Mg2LiInSe4 (space group #8) by PET-MAD-S 1.6 (machine-learned potential) → shear modulus (Hill average) 16.78 GPa, Young's modulus (Hill average) 44.15 GPa, Poisson's ratio (Hill average) 0.316, longitudinal speed of sound in a polycrystal 4.032 km/s, transverse speed of sound in a polycrystal 2.092 km/s, elastic Debye temperature 234.3 K
LiZnP (space group F-43m), at 9 GPa by rSCAN → volume 14.0 Å³ per atom [expt.: LiZnP (F-43m) at ambient pressure: volume 16.08 Å³/atom (diffraction)]
Pd8TeS (space group P-4), -2.4% biaxial strain in the (001) plane, other dimensions held by DFT (r2SCAN) (remark: without LO-TO splitting) → top optical phonon 300 cm⁻¹
RhZn2Al (space group #119) by r²SCAN+SOC → volume 13.6 Å³ per atom
BaAuO2 (space group #12) by hybrid DFT (HSE06) → theoretical band gap 2.81 eV
Cu2La2Sb2N (space group I4/mmm) by hybrid DFT (HSE06) → volume 23.0 Å³ per atom
ε-indium(II) selenide, at 6 GPa by DFT (LDA) → volume 24.5 Å³ per atom
ordered Sn0.1Ge0.3Si0.6 (space group #44), -1.5% biaxial strain in the (100) plane by GFN1-xTB (tight binding) → lowest optical phonon at the zone centre (negative if imaginary) 35.07 cm⁻¹
CdZn5S4Se2 (space group #156) by hybrid DFT (HSE06) → theoretical band gap 1.86 eV
PtNi5 (space group P-6m2), +0.75% biaxial strain in the (0001) plane by PBEsol+SOC → net moment 0.60 μB per atom
MnPtF6 (space group #148), +3% uniaxial strain along [11-20], other dimensions held by hybrid DFT (HSE06) → theoretical band gap 3.74 eV
MgCuZn (space group #107) by DFT (PBEsol) → lowest optical phonon at the zone centre (negative if imaginary) 163.6 cm⁻¹
Na2GaAlO4 (space group #82) by r²SCAN+D3(BJ) → volume 12.3 Å³ per atom
CsInW2O8 (space group #164), -3% biaxial strain in the (10-10) plane, other dimensions held by DFT (r2SCAN) → energy relative to the unstrained cell 8.357 meV/atom, mean in-plane stress, positive in tension -2.355 GPa
HfTa2W3 (space group #164), on the lattice of TiTa2W3 by DFT (PBEsol) → resistivity from phonons at 300 K (in the basal plane) 12.80 μΩ cm, resistivity from phonons at 300 K (along c) 14.46 μΩ cm, electron-phonon coupling constant λ 0.597, electrons' mean free path at 300 K 5.761 nm
Hf4PtPd (space group #123), +2.4% uniaxial strain along [001] by r²SCAN+SOC → volume 19.3 Å³ per atom
KCaIrH6 (space group #216) by N12 → bulk modulus 39 GPa
Ga3AlP2Bi2 (space group #38) by DFT (LDA) (remark: doubtful: it includes the strain energy of another functional's geometry) → energy of formation -0.08 eV per atom
ordered AlP0.75As0.25 (space group #160), -0.5% biaxial strain in the (0001) plane by GFN1-xTB (tight binding) → energy relative to the unstrained cell 0.502 meV/atom, mean in-plane stress, positive in tension -0.764 GPa
ordered K2S0.5Se0.5 (space group #12), on the lattice of Tl4SSe by rVV10 → mean distance to the nearest neighbour 2.950 Å, mean distance from the K site to its 3 nearest neighbours 2.991 Å
BeZnSn2As4 (space group #121) by rSCAN → theoretical smallest direct gap 0.575 eV
Na2PbS2 (space group #164) by DFT (PBEsol) → static permittivity 34.8
InAl2PAs2 (space group #119), -2% uniaxial strain along [110] by TM → volume 23.3 Å³ per atom
boron nitride (BN) (space group #42) by r²SCAN+rVV10 → lattice constant a 2.502 Å, lattice constant c 4.327 Å, density 2.312 g/cm³, mean distance to the nearest neighbour 1.443 Å, shortest distance from N to its first shell of neighbours 1.443 Å, longest distance from N to its first shell of neighbours 1.444 Å [expt.: BN (cubic, F-43m): density 3.49 g/cm³ (polycrystal, compact pressed at 2440 C, no residual graphitic BN, water immersion)]
AlLaPtAu (space group #160) by DFT (LDA) (remark: doubtful: it includes the strain energy of another functional's geometry) → energy of formation -0.88 eV per atom
InAl4N5 (space group Imm2), -3% biaxial strain in the (001) plane by DFT (r2SCAN) → longest distance from Al to its first shell of neighbours 1.906 Å, strain normal to the (001) plane 3.149 %
Ti2MoZr6N3 (space group #12) by DFT (PBEsol) → density of states within about 0.4 eV of the Fermi level 0.747 states/eV per atom
Cd2GeSiN4 (space group I-4) by GAM (remark: without LO-TO splitting) → top optical phonon 798 cm⁻¹
NiAs-type barium monoxide (space group #194), +2.4% uniaxial strain along [1-100] by PET-OMat-S (machine-learned potential) → lowest optical phonon at the zone centre (negative if imaginary) 76.65 cm⁻¹
Ta2VMo2 (space group #166) by optB88-vdW → volume 16.2 Å³ per atom
Ca2PdCuP2 (space group P-6m2) by MACE-MPA-0 (machine-learned potential) → shear modulus (Hill average) 36.68 GPa, Young's modulus (Hill average) 94.24 GPa, elastic constant C11 155.6 GPa, elastic constant C12 70.75 GPa, elastic constant C13 44.40 GPa, elastic constant C33 78.24 GPa
Ti4RhCu3 (space group #99) by hybrid DFT (HSE06) → density of states within about 0.2 eV of the Fermi level 0.477 states/eV per atom